{"formula": "CdS", "sg": "P63/mmc", "xc": "r2SCAN", "remark": "doubtful: it includes the strain energy of another functional's geometry", "total energy per atom referenced to the wurtzite (B4) structure [meV per atom]": 135.6}
{"formula": "ordered Mg0.5Zn0.5O", "sg": "P-6m2", "experimental value": "Mg0.5Zn0.5O (alloy, P63mc): band gap 4.5 eV (film)", "xc": "PBEsol", "calculated lowest direct band-gap energy E_dir [eV]": 1.959}
{"formula": "C15 HfZn2", "sg": "Fd-3m", "xc": "PBEsol", "D(E) averaged from about 0.2 eV below to about 0.2 eV above EF [states/eV per atom]": 1.124, "Drude plasma energy ħω_p averaged over directions [eV]": 3.934, "ρ0λ averaged over transport directions [10⁻¹⁶ Ω m²]": 9.290}
{"formula": "ordered GaAs0.75Sb0.25", "sg": "I-42m", "xc": "PET-OMAD-S (machine-learned potential)", "bulk modulus K [GPa]": 60}
{"formula": "wurtzite AlN", "sg": "P63mc", "experimental value": "volume 10.43 Å³/atom (diffraction)", "xc": "PBE", "cell volume per atom [A^3/atom]": 10.6}
{"formula": "Ni3S2", "sg": "R32", "experimental value": "highest zone-centre phonon 351 cm⁻¹ (Raman)", "xc": "PBEsol", "remark": "without LO-TO splitting", "highest phonon wavenumber at q = 0 (without LO–TO splitting) [cm^-1]": 368}
{"formula": "ordered Sc0.5In0.5N", "sg": "P3m1", "xc": "PW91+SOC", "me* [m_e]": 0.21}
{"formula": "RbYS2", "sg": "R-3m", "experimental value": "a = 4.044, c = 22.827 Å (302 K, diffraction)", "xc": "PBEsol", "length of lattice vector a [Å]": 4.018, "lattice parameter c [Å]": 22.66, "ρ_calc [g/cc]": 3.749, "⟨dNN⟩ [Å]": 2.877}
{"formula": "BAl2As3", "sg": "P3m1", "xc": "PBEsol", "cell volume per atom [A^3/atom]": 19.8}
{"formula": "4H diamond (C)", "experimental value": "C (Fd-3m): volume 5.67 Å³/atom (293 K, diffraction)", "xc": "GFN1-xTB (tight binding)", "cell volume per atom [A^3/atom]": 5.6}
{"formula": "Zr2NbB6", "sg": "R-3m", "xc": "PBE", "D(E) averaged from about 0.4 eV below to about 0.4 eV above EF [states/eV per atom]": 0.203, "formation energy referenced to the P6/mmm phases of ZrB2 and NbB2 [meV per atom]": -2.553}
{"formula": "CaGa", "sg": "Cmcm", "xc": "PBEsol", "bulk modulus K [GPa]": 40}
{"formula": "CdCS3", "sg": "R-3c", "xc": "PBEsol", "reciprocal of the direction-averaged inverse hole effective mass [m_e]": 0.882, "modulus of rigidity (Hill average) [GPa]": 18.76, "aggregate Young's modulus Y (VRH) [GPa]": 50.49, "stiffness matrix element C11 [GPa]": 102.5, "stiffness matrix element C12 [GPa]": 52.68}
{"formula": "ordered CdS0.5Te0.5", "sg": "P-4m2", "xc": "PBEsol", "bulk modulus K [GPa]": 50}
{"formula": "AlB2-type ScB2", "case": "pressurized to 6 GPa", "xc": "PBE", "D(E) averaged from about 0.2 eV below to about 0.2 eV above EF [states/eV per atom]": 0.302, "average Fermi velocity [10⁵ m/s]": 6.048}
{"formula": "fcc Ca", "case": "under biaxial strain of -1.5% in the (001) plane", "xc": "PBE+D3(BJ)", "D(E) averaged from about 0.2 eV below to about 0.2 eV above EF [states/eV per atom]": 1.265, "average Fermi velocity [10⁵ m/s]": 3.545, "Drude plasma energy ħω_p averaged over directions [eV]": 3.893, "ab-plane unscreened plasma frequency [eV]": 3.918, "c-axis Drude plasma frequency [eV]": 3.842, "ρ0λ averaged over transport directions [10⁻¹⁶ Ω m²]": 12.45}
{"formula": "antifluorite Li2O", "experimental value": "volume 8.19 Å³/atom (diffraction)", "xc": "PBEsol", "cell volume per atom [A^3/atom]": 8.0}
{"formula": "TiSiC2", "sg": "P-4m2", "xc": "MACE-MPA-0 (machine-learned potential)", "cell volume per atom [A^3/atom]": 11.8}
{"formula": "CaH2", "sg": "Fm-3m", "xc": "PET-OMAD-S (machine-learned potential)", "bulk modulus K [GPa]": 46}
{"formula": "ordered Ga0.25Al0.75As", "sg": "P-4m2", "experimental value": "Ga0.25Al0.75As (alloy, F-43m): band gap 2.0 eV (300 K, indirect, Schottky barrier photoresponse)", "xc": "GW (G₀W₀@PBE)", "calculated band gap [eV]": 1.88}
{"formula": "B2 YTl", "xc": "PET-OMAD-S (machine-learned potential)", "remark": "without LO-TO splitting", "highest phonon wavenumber at q = 0 (without LO–TO splitting) [cm^-1]": 103}
{"formula": "rutile MgF2", "sg": "P42/mnm", "case": "-1% uniaxial strain along [001]", "xc": "PBE", "me* [m_e]": 0.53}
{"formula": "fcc Pt", "case": "applied [110]–[001] shear of +2.4%", "experimental value": "unstrained Pt (Fm-3m): plasma energy 6.6 eV (300 K, infrared Drude fit)", "xc": "rev-vdW-DF2", "D(E) averaged from about 0.2 eV below to about 0.2 eV above EF [states/eV per atom]": 1.828, "average Fermi velocity [10⁵ m/s]": 4.133, "Drude plasma energy ħω_p averaged over directions [eV]": 8.597, "ρ0λ averaged over transport directions [10⁻¹⁶ Ω m²]": 3.647, "strain energy Es [meV per atom]": 1.869, "shear stress [GPa]": 1.729}
{"formula": "cubic ZnS", "case": "(001) plane strained biaxially by +3%, remaining dimensions unchanged", "experimental value": "unstrained ZnS (zincblende, F-43m): hole mass 0.59 m_e (300 K)", "xc": "PBE", "reciprocal of the direction-averaged inverse hole effective mass [m_e]": 0.361, "strain energy Es [meV per atom]": 16.41, "average in-plane normal stress (+ tensile, − compressive) [GPa]": 4.057}
{"formula": "HfMoTi2N4", "sg": "P4mm", "xc": "PBEsol", "stiffness matrix element C33 [GPa]": 627.2, "stiffness matrix element C44 [GPa]": 86.06, "ν_VRH": 0.294, "longitudinal sound velocity vl (polycrystalline) [km/s]": 7.453, "speed of sound (shear waves, polycrystal) [km/s]": 4.024, "Debye temperature from elastic constants [K]": 620.0}
{"formula": "AgMo3", "sg": "Pm-3m", "xc": "PET-OMAD-S (machine-learned potential)", "E_f [eV atom⁻¹]": 0.42}
{"formula": "D03 Cu3Al", "case": "under biaxial strain of +2.4% in the (001) plane", "xc": "LDA (VWN)", "D(E) averaged from about 0.2 eV below to about 0.2 eV above EF [states/eV per atom]": 0.264, "average Fermi velocity [10⁵ m/s]": 11.86}
{"formula": "wurtzite BP", "sg": "P63mc", "case": "under biaxial strain of -1.2% in the (11-20) plane", "experimental value": "unstrained BP (F-43m): volume 11.77 Å³/atom (diffraction)", "xc": "GFN1-xTB (tight binding)", "cell volume per atom [A^3/atom]": 11.7}
{"formula": "B11 ZrAg", "sg": "P4/nmm", "experimental value": "volume 19.85 Å³/atom (diffraction)", "xc": "PBEsol", "cell volume per atom [A^3/atom]": 19.4}
{"formula": "w-BN", "sg": "P63mc", "experimental value": "formation enthalpy -263.2 kJ/mol, or -1.364 eV/atom (powder, 298.15 K, fluorine bomb calorimetry)", "xc": "LDA", "remark": "doubtful: it includes the strain energy of another functional's geometry", "E_f [eV atom⁻¹]": -1.62}
{"formula": "AlB2-type TiB2", "case": "uniaxial [1-100] strain of -1.2%", "experimental value": "unstrained TiB2 (P6/mmm): volume 8.55 Å³/atom (diffraction)", "xc": "PET-MAD-S 1.6 (machine-learned potential)", "cell volume per atom [A^3/atom]": 8.5}
{"formula": "TiAgGa2", "sg": "P3m1", "xc": "MACE-MPA-0 (machine-learned potential)", "remark": "doubtful: the cell is unstable against strain in DFT", "modulus of rigidity (Hill average) [GPa]": 16.14, "aggregate Young's modulus Y (VRH) [GPa]": 45.41, "stiffness matrix element C11 [GPa]": 107.3, "stiffness matrix element C12 [GPa]": 74.94, "stiffness matrix element C13 [GPa]": 57.44, "stiffness matrix element C33 [GPa]": 134.6}